Calculated properties

HSE06 gives C6H8Na2O11S2 [P-1] a computed VBM–CBM gap of 4.3 eV.
r2SCAN+rVV10 gives BaAgSbSe3 [P21/m] a computed VBM–CBM gap of 0.9 eV.
HSE06 gives K4AgCl6 [P4/mnc] a computed VBM–CBM gap of 1.2 eV.
HSE06 predicts that Ag2BiGaS4 [Pmn21] has a computed VBM–CBM gap of 1.9 eV.
r2SCAN gives K3Cu3As2 [R-3m] a computed VBM–CBM gap of 1.4 eV.
HSE06 predicts that K2Th2PuTe6 [C2/m] has a computed VBM–CBM gap of 0.4 eV.
HSE06 predicts that Rh3B [Cmcm] has a computed VBM–CBM gap of 0.0 eV.
HSE06 gives C20H14O2 [P-1] a computed VBM–CBM gap of 3.6 eV.
HSE06 predicts that fluorapatite (Ca5(PO4)3F) has a computed VBM–CBM gap of 7.5 eV.
When MoSe2 (P63/mmc) is measured, the band gap is 1.08 eV (2H, 300 K, photocurrent spectroscopy). HSE06 gives 2H-MoSe2 a computed VBM–CBM gap of 1.5 eV.
HSE06 predicts that C16H10Br2F4N6O2 [P-1] has a computed VBM–CBM gap of 4.0 eV.
HSE06 predicts that W3MoTe4Se4 [P3m1] has a computed VBM–CBM gap of 0.9 eV.
HSE06 gives InGaSe3 [Cc] a computed VBM–CBM gap of 1.8 eV.
HSE06 predicts that V4OF11 [P1] has a computed VBM–CBM gap of 2.8 eV.
HSE06 predicts that C11H12O6 [P-1] has a computed VBM–CBM gap of 4.0 eV.
HSE06 predicts that Rb2PuI2Cl4 [C2/m] has a computed VBM–CBM gap of 2.0 eV.
r2SCAN gives Y2ScZnN [P4/mmm] a computed VBM–CBM gap of 0.0 eV.
HSE06 predicts that vacancy-ordered double perovskite Rb2PtBr6 [Fm-3m] has a computed VBM–CBM gap of 2.1 eV.
HSE06 gives SrZrN2 [I41/amd] a computed VBM–CBM gap of 0.7 eV.
When GeS (Pnma) is measured, the band gap is 1.59 eV (single crystal, room-temperature absorption). HSE06 predicts that rock salt GeS [Fm-3m] has a computed VBM–CBM gap of 0.1 eV.
HSE06 predicts that C9H10ClNO3S [P-1] has a computed VBM–CBM gap of 4.7 eV.
HSE06 gives TlNbOCl4 [C2] a computed VBM–CBM gap of 2.6 eV.
HSE06 predicts that K2AmTe3O12 [R-3m] has a computed VBM–CBM gap of 3.2 eV.
HSE06 predicts that NaClO4·H2O [C2/c] has a computed VBM–CBM gap of 7.6 eV.
HSE06 gives Sn3Te2Se [P-3m1] a computed VBM–CBM gap of 0.0 eV.
HSE06 predicts that Ba4PdSeBr2 [P2/m] has a computed VBM–CBM gap of 0.0 eV.
HSE06 gives Sr2CaSn2 [P4/mbm] a computed VBM–CBM gap of 0.0 eV.
HSE06 gives K2GePoO6 [R3] a computed VBM–CBM gap of 2.9 eV.
HSE06 gives SrLa2PtO6 [P21/c] a computed VBM–CBM gap of 3.9 eV.
r2SCAN predicts that BaBiO(BO3) [C2/m] has a computed VBM–CBM gap of 3.4 eV.
r2SCAN predicts that Bi2ReO6 [Aea2] has a computed VBM–CBM gap of 0.0 eV.
HSE06 predicts that stannite-type Ag2ZnSnS4 has a computed VBM–CBM gap of 1.4 eV.